Q: What does PET-OMat-S+D3(BJ) (machine-learned potential) give for Sn2HfS4Se2 in P-3m1 (remark: without LO-TO splitting)?
A: The highest zone-center phonon is 334 cm-1.

Q: What does HISS give for InAl3As2Sb2 in R3m?
A: The calculated band gap is 1.51 eV.

Task: estimate the HSE06 result for Cu3Ag2Pt in P2/m.
Answer: formation energy -0.03 eV/atom

Task: estimate the PBEsol result for GaAl5N3As3 in P3m1.
Answer: lowest optical phonon at the zone centre (negative if imaginary) 43.93 cm⁻¹

Task: estimate the MACE-MPA-0 (machine-learned potential) result for Ga2MnBaGe in P4/mmm (+2.4% biaxial strain parallel to (100)) (remark: without LO-TO splitting).
Answer: highest zone-center phonon 258 cm-1

Q: What does OFR2 give for Sn2TeSe6 in C2/m (remark: doubtful: the gap is so narrow that the bands may be inverted)?
A: The electron effective mass is 0.35 m_e.

Task: estimate the MACE-MPA-0 (machine-learned potential) result for Sc4Sr3O9 in R-3 (remark: without LO-TO splitting).
Answer: highest zone-center phonon 725 cm-1

Q: What does LDA give for Ag2ZnGeSe4 in I-4 (remark: doubtful: the gap is so narrow that the bands may be crossed or inverted)?
A: The calculated band gap is 0.04 eV.

Task: estimate the r²SCAN+D3(BJ) result for GaIr2Hf in I4/mmm.
Answer: volume 15.4 Å³/atom

Q: What does HSE06+BSE give for ordered Ga0.5Al0.5N in R-3m (at p = 3 GPa)?
A: The refractive index at 589 nm with excitons is 2.428.

Task: estimate the MACE-MPA-0+D3(BJ) (machine-learned potential) result for In2Ga4TeS3Se2 in Cm.
Answer: shear modulus (Hill average) 12.14 GPa, Young's modulus (Hill average) 31.72 GPa, highest zone-centre vibration of the computed cell 320.1 cm⁻¹, energy of mixing from InGa2Te2Se and InGa2S2Se in the Cm structure 1.422 meV/atom and Poisson's ratio (Hill average) 0.306

Q: What does HSE06 give for Heusler Co2FeGe in Fm-3m (under uniaxial strain of +2.4% in the [110] direction) (remark: without LO-TO splitting)?
A: The highest zone-center phonon is 257 cm-1.

Task: estimate the HSE06 result for PtMnZr in P4/nmm (remark: not the ground state).
Answer: formation energy -0.68 eV/atom

Task: estimate the r²SCAN result for AgMg2BaSi in I4mm.
Answer: density of states within about 0.2 eV of the Fermi level 0.414 states/eV per atom, Drude plasma energy (mean over directions) 3.900 eV, Drude plasma energy (in the basal plane) 3.693 eV, Drude plasma energy (along c) 4.283 eV, resistivity times mean free path, ρλ (mean over directions) 19.91 10⁻¹⁶ Ω m² and resistivity times mean free path, ρλ (in the basal plane) 20.21 10⁻¹⁶ Ω m²

Q: What does PET-OMAD-S (machine-learned potential) give for ordered GaSb0.75As0.25 in P3m1?
A: The volume is 27.0 Å³/atom.

Q: What does HISS give for Ag3SO4F in P-43m (at 4 GPa)?
A: The calculated smallest direct gap is 4.782 eV.

Task: estimate the GW (G₀W₀@r²SCAN) result for AlRbTe2 in I4/mcm.
Answer: calculated smallest direct gap 3.342 eV

Task: estimate the r²SCAN0 result for AgMgCsTe2 in I-4m2.
Answer: calculated band gap 3.47 eV

Q: What does r²SCAN give for SrTaN2 in R-3m (remark: without LO-TO splitting)?
A: The highest zone-center phonon is 596 cm-1.

Q: What does PBEsol give for Li2KAs in R-3m?
A: The formation energy is -0.58 eV/atom.

Q: What does PBEsol give for PdV5 in Cmmm?
A: The resistivity at 300 K is 25.0 μΩ cm.

Task: estimate the Stillinger-Weber (force field) result for ordered HgSe0.5Te0.5 in P3m1 (under uniaxial strain of +2.25% in the [1-100] direction).
Answer: volume 31.1 Å³/atom

Q: What does AFQMC give for cubic perovskite strontium metasilicate (at p = 5 GPa)?
A: The bulk modulus is 257 GPa.
Experimentally, SrSiO3 (Pm-3m) at ambient pressure has a bulk modulus of 211 GPa (diamond-anvil cell P-V data).

Task: estimate the HSE06 result for Au2Pt4CdMg5 in I4/mmm.
Answer: lowest optical phonon at the zone centre (negative if imaginary) 60.46 cm⁻¹

Q: What does PET-OMat-S (machine-learned potential) give for Sc2NiAl in P4/mmm?
A: The bulk modulus is 88 GPa.

Q: What does r²SCAN give for Cd6S3Se2Te in R3m?
A: The electron effective mass is 0.11 m_e.

Q: What does rev-vdW-DF2 give for YRh2PtB in P4/mmm?
A: The formation energy is -0.84 eV/atom.

Task: estimate the r²SCAN+SOC result for ZrSi2-type hafnium disilicide (at p = 16 GPa).
Answer: calculated band gap 0.00 eV
As measured, HfSi2 (Cmcm) at ambient pressure has a band gap of 0 eV (metallic, no gap).

Q: What does r²SCAN give for CuSr2Ge in R3m (remark: doubtful)?
A: The Drude plasma energy (along c) is 0.653 eV and the resistivity times mean free path, ρλ (along c) is 186.9 10⁻¹⁶ Ω m².

Q: What does PBEsol give for Ag2ZnPt in P4mm?
A: The bulk modulus is 146 GPa.

Task: estimate the HSE06 result for In3AlNP3 in Cm.
Answer: calculated band gap 0.49 eV

Task: estimate the r²SCAN result for wurtzite cadmium(II) sulfide in P63mc (under biaxial strain of +4.5% in the (0001) plane, other dimensions fixed).
Answer: mean distance to the nearest neighbour 2.610 Å, shortest distance from Cd to its first shell of neighbours 2.610 Å and longest distance from Cd to its first shell of neighbours 2.632 Å